DFT results

| Crystal | Symmetry | Case | Theory | Remark | Result | experimental value |
|---|---|---|---|---|---|---|
| (100)-oriented TaMo surface | P4/nmm | 4.8 Å thick film | HSE12s | doubtful: it includes the strain energy of another functional's geometry | surface energy 3.55 J m⁻² | - |
| Rb2CoI4 | P2_1/m | - | GGA-PBEsol | - | largest local magnetic moment (spin contribution) 2.254 μB | - |
| Sr2CaSnTe4 | P2/m | neutral Sr vacancy (site 2 of 2), 32-atom cell | DD-r²SCANH | - | computed electronic gap between occupied and empty levels 0.000 eV | - |
| V2MoAu | - | (100) film, about 9 Å thick (on the ordered crystal's own axes) | GGA-PBEsol | - | a 3.078 angstrom; lattice constant b 12.28 angstrom | - |
| AgGaS2 | Pmn21 | (100) surface, 3.9 Å film | GGA-PBEsol | - | ionization energy 5.58 eV | - |
| ordered CdS0.875Se0.125 | R3m | neutral native Cd interstitial (Cd_i), 48-atom cell, chemical potentials of the pure elements | r²SCAN | - | energy of formation 2.47 eV | - |
| barium copper sulfur fluoride (BaCuSF) | - | (100) surface slab, ~8 Å thick, outermost F replaced by Cl | GGA-PBEsol | - | ⟨d_NN⟩ 2.461 angstrom; thickness between the outermost atoms 8.035 angstrom; separation between a replacement atom and the closest atom in the rest of the thin film 2.946 angstrom | - |
| Bi2S3O12 | C2/c | substitutional Br impurity at the O site (Br_O) (site 1 of 6), 1 in every 24 substituted | HSE | doubtful | computed largest gap near E_F 1.985 eV | - |
| Bi3SbSe3Te3 | Cm | neutral interstitial F atom (F_i), 30 atoms/cell | r²SCAN+D3(BJ) | - | largest host-atom relaxation distance 0.574 angstrom | - |
| (100)-oriented Rb2CaCl2I2 surface | I4/mmm | 10.6 Å thick film | HSEsol | - | ionization energy 6.28 eV | - |
| ScTiN | Pnma | neutral Ti vacancy, 24-atom cell, from the pure elements | r²SCAN+rVV10 | - | energy of formation 3.05 eV | - |
| CaZn4Si3 | P4/mmm | neutral Zn-on-Si antisite (5-fold site), 32-atom cell, from the pure elements | r²SCAN | - | energy of formation -0.06 eV | - |
| Sb8Te3 | C2/m | neutral Sb vacancy defect (Vac_Sb) (site 2 of 4), supercell of 33 atoms, under antimony-rich conditions | HSE06+D3(BJ) | doubtful: it includes the strain energy of another functional's geometry | energy of formation 2.31 eV | - |
| Be2GeSiAs2P2 | P1 | - | r²SCAN | - | volume per atom 18.2 A^3/atom | - |
| InGaSe3 | C2/m | 2D form, 2-layer | rVV10 | - | cleavage energy E_cl 0.39 J m⁻² | - |
| Ti5Sb | Cmmm | - | SCAN+rVV10 | doubtful: it includes the strain energy of another functional's geometry | E_form -0.28 eV per atom | - |
| Co2Ni2PdPt5Cu6 | P1 | - | HSE | - | computed bandgap 0.00 eV | - |
| Mg2MnGaN4 | Pmn21 | (010) surface, 11.4 Å film | WC | doubtful | vacuum work function 2.86 eV | - |
| Ta5Mo2 | C2/m | (001) surface, 21.5 Å film | r²SCAN+SOC | doubtful: it includes the strain energy of another functional's geometry | surface energy 3.14 J m⁻² | - |
| SO3 | P21/c | Br substituting for O (site 1 of 3), 1 in 24 | GW (G0W0 from r²SCAN) | - | computed electronic gap between occupied and empty levels 3.978 eV | - |
| ScZrRuIn | P4mm | substitutional Hf impurity at the Sc site (Hf_Sc), 1 in every 8 substituted | GGA-PBEsol | - | substitutional energy 0.48 eV | - |
| (010)-oriented RaMg2S3 surface | Immm | 13.0 Å thick film | HSE | - | electron affinity 2.26 eV | - |
| MgNi2AsO6 | R3 | neutral interstitial Cu atom (Cu_i), 40-atom cell, chemical potentials of the pure elements | DFT-LDA | doubtful: it includes the strain energy of another functional's geometry | energy of formation 2.49 eV | - |
| LaCo4Ga | P-6m2 | - | GGA-PBEsol | - | density of states within about 0.4 eV of the Fermi energy 1.194 states/eV per atom; spin polarization near the Fermi level -55.50 %; largest local magnetic moment (spin contribution) 1.401 μB | LaCo4Ga (alloy, P6/mmm): ordered moment 0.6 μB (for Co, 293 K, neutron powder diffraction) |